Simulation summary

aluminum nitride (AlN); DFT-PBEsol; relative permittivity ε_r (electronic contribution, averaged over directions) 4.568; vs measured: electronic permittivity 4.6
KAg3Li4S4 (space group P-43m); DFT-PBE (remark: doubtful); relative permittivity ε_r (electronic contribution, averaged over directions) 6.078; zero-frequency electronic refractive index (directional average) 2.465
In3Ga2AlP6 (space group P3m1); DFT-PBEsol (remark: doubtful); relative permittivity ε_r (electronic contribution, averaged over directions) 10.36; zero-frequency electronic refractive index (directional average) 3.219
stannous fluoride (SnF2) (space group Fm-3m); DFT-PBEsol; relative permittivity ε_r (electronic contribution, averaged over directions) 3.858; zero-frequency electronic refractive index (directional average) 1.964; optical anisotropy Δn (n_e − n_o) 0.000
ZrO2 (space group Ccce), on the lattice of TiO2; DFT-PBEsol; relative permittivity ε_r (electronic contribution, averaged over directions) 5.655; zero-frequency electronic refractive index (directional average) 2.378; vs measured: unstrained ZrO2 (phase not stated): electronic permittivity 4.8 (refractive index squared), refractive index 2.2 (at 633 nm)
lead(II) iodide (PbI2) (space group P42/mnm); DFT-PBEsol; relative permittivity ε_r (electronic contribution, averaged over directions) 6.409; zero-frequency electronic refractive index (directional average) 2.532; vs measured: PbI2 (P-3m1): electronic permittivity 6.1 (in the basal plane, infrared reflectivity), refractive index 2.7
thallium(I) chloride (TlCl) (space group Fm-3m); DFT-PBE; relative permittivity ε_r (electronic contribution, averaged over directions) 4.044; zero-frequency electronic refractive index (directional average) 2.011; optical anisotropy Δn (n_e − n_o) 0.000; vs measured: TlCl (Pm-3m): electronic permittivity 4.76 (293 K), refractive index 2.193 (single crystal)
BrCsGeI2 (space group Cm); DFT-PBEsol (remark: doubtful); relative permittivity ε_r (electronic contribution, averaged over directions) 5.570; zero-frequency electronic refractive index (directional average) 2.360
Al3In2P5 (space group Imm2), biaxially strained by +2% in the (100) plane, cell otherwise fixed; DFT-PBEsol (remark: doubtful); relative permittivity ε_r (electronic contribution, averaged over directions) 9.484
AsFSrZn (space group P4/nmm), lattice fixed to that of SrZnPF; DFT-PBEsol (remark: doubtful); relative permittivity ε_r (electronic contribution, averaged over directions) 8.348; zero-frequency electronic refractive index (directional average) 2.889
MoS2Se2W (space group P-6m2), -0.5% equibiaxial strain in (0001); PBE+D3(BJ) (remark: doubtful); relative permittivity ε_r (electronic contribution, averaged over directions) 13.04
GeN4SiSn (space group Cm); DFT-PBEsol (remark: doubtful); relative permittivity ε_r (electronic contribution, averaged over directions) 6.746
rock-salt thallium(I) iodide, -0.5% equibiaxial strain in (001); DFT-r2SCAN; relative permittivity ε_r (electronic contribution, averaged over directions) 5.148; vs measured: unstrained TlI (Cmcm): electronic permittivity 7.7 (square of refractive index, labelled sodium D line)
GeO4Sn (space group Cmmm), biaxially strained by +2% in the (001) plane, cell otherwise fixed; DFT-PBEsol (remark: doubtful); relative permittivity ε_r (electronic contribution, averaged over directions) 4.960
Al5N6Sc (space group C2/m), under uniaxial strain of +2% in the [010] direction; DFT (LDA); relative permittivity ε_r (electronic contribution, averaged over directions) 6.117; zero-frequency electronic refractive index (directional average) 2.473
vacancy-ordered double perovskite Rb2PdCl6 (space group Fm-3m); DFT (LDA) (remark: doubtful); relative permittivity ε_r (electronic contribution, averaged over directions) 3.503; zero-frequency electronic refractive index (directional average) 1.872
bromellite (beryllium oxide), under uniaxial strain of -1.6% in the [0001] direction; DFT-PBE; relative permittivity ε_r (electronic contribution, averaged over directions) 3.092; vs measured: unstrained BeO (P63mc): electronic permittivity 2.93 (infrared Lorentz oscillator parameter)
Al2AsInP2 (space group Imm2); DFT-PBEsol (remark: doubtful); relative permittivity ε_r (electronic contribution, averaged over directions) 9.710; zero-frequency electronic refractive index (directional average) 3.116
MgO4Zn3 (space group Pmm2), biaxially strained by +1.5% in the (001) plane, cell otherwise fixed; DFT-PBE (remark: doubtful); relative permittivity ε_r (electronic contribution, averaged over directions) 4.558; zero-frequency electronic refractive index (directional average) 2.135
CdMgO4Zn2 (space group Cm); DFT-PBEsol (remark: doubtful); relative permittivity ε_r (electronic contribution, averaged over directions) 5.183; zero-frequency electronic refractive index (directional average) 2.277
RuSe2 (space group Pnnm), -2.4% uniaxial strain along [010], other dimensions held; DFT-PBEsol (remark: doubtful); relative permittivity ε_r (electronic contribution, averaged over directions) 18.93; zero-frequency electronic refractive index (directional average) 4.351
VCoSi (space group F-43m), +3% biaxial strain in the (001) plane; DFT-r2SCAN (remark: doubtful); relative permittivity ε_r (electronic contribution, averaged over directions) 25.44; zero-frequency electronic refractive index (directional average) 5.044
HgS4Zn3 (space group Pm), under 1.5 GPa; DFT-PBEsol (remark: doubtful); relative permittivity ε_r (electronic contribution, averaged over directions) 6.853; zero-frequency electronic refractive index (directional average) 2.618
F2HY (space group P4/mmm); DFT-PBE; relative permittivity ε_r (electronic contribution, averaged over directions) 2.325
Zn4SeS3 (space group P-43m); PBEsol+D3(BJ); relative permittivity ε_r (electronic contribution, averaged over directions) 6.441; zero-frequency electronic refractive index (directional average) 2.538; optical anisotropy Δn (n_e − n_o) 0.000
gallium nitride (GaN), +1% equibiaxial strain in (0001); PBE+D3(BJ); relative permittivity ε_r (electronic contribution, averaged over directions) 5.845; zero-frequency electronic refractive index (directional average) 2.418; vs measured: unstrained GaN (P63mc): electronic permittivity 5.35; unstrained GaN (wurtzite, P63mc): refractive index 2.29 (at 1240 nm)
hexagonal gallium phosphide; DFT-PBEsol (remark: doubtful); relative permittivity ε_r (electronic contribution, averaged over directions) 10.39; zero-frequency electronic refractive index (directional average) 3.223; vs measured: GaP (F-43m): refractive index 3.209 (at 775 nm); GaP (zincblende, F-43m): electronic permittivity 9.04
tantala (Ta2O5) (space group Pmmn), under 3 GPa; DFT-PBE; relative permittivity ε_r (electronic contribution, averaged over directions) 5.404; zero-frequency electronic refractive index (directional average) 2.325; vs measured: Ta2O5 (phase not stated) at ambient pressure: electronic permittivity 4.84 (from refractive index squared), refractive index 2.24 (single crystal, at 514.5 nm)
GeO4Ti (space group Cmmm); DFT-PBE (remark: doubtful); relative permittivity ε_r (electronic contribution, averaged over directions) 6.029
Al4As3P (space group Pmm2), +1% equibiaxial strain in (001); DFT-PBEsol (remark: doubtful); relative permittivity ε_r (electronic contribution, averaged over directions) 9.318; zero-frequency electronic refractive index (directional average) 3.053
thortveitite-type cadmium pyroarsenate; DFT-PBEsol; relative permittivity ε_r (electronic contribution, averaged over directions) 3.873; zero-frequency electronic refractive index (directional average) 1.968
bismuth tellurochloride (BiTeCl) (space group P63mc), +3% equibiaxial strain in (0001); PBE+D3(BJ) (remark: doubtful); relative permittivity ε_r (electronic contribution, averaged over directions) 9.720; zero-frequency electronic refractive index (directional average) 3.118